{"compound": "ZrTaSb", "space_group": "I4/mmm", "method": "r2SCAN meta-GGA", "volume [A^3/atom]": 21.1}
{"compound": "SrNi2Sb2", "space_group": "I4/mmm, tetragonal", "method": "r2SCAN meta-GGA", "volume [A^3/atom]": 21.3}
{"compound": "Mg31AuC48", "space_group": "Cm, monoclinic", "method": "r2SCAN meta-GGA", "volume [A^3/atom]": 10.9}
{"compound": "LiZnGe", "space_group": "P-6m2, hexagonal", "method": "r2SCAN meta-GGA", "volume [A^3/atom]": 16.1, "expt.": "volume 16.49 Å³/atom (diffraction)"}
{"compound": "Ba16Zr12Ti3SiO48", "space_group": "I4mm, tetragonal", "method": "r2SCANh", "volume [A^3/atom]": 14.1}
{"compound": "Tl3V5O14", "space_group": "P31m", "method": "r2SCAN meta-GGA", "volume [A^3/atom]": 15.4, "expt.": "volume 15.29 Å³/atom (296 K, diffraction)"}
{"compound": "Nd5Ge3C", "space_group": "C2/m, monoclinic", "method": "r2SCAN meta-GGA", "volume [A^3/atom]": 25.9}
{"compound": "Hf3Te2", "space_group": "P-3m1", "method": "optB86b-vdW", "volume [A^3/atom]": 25.1}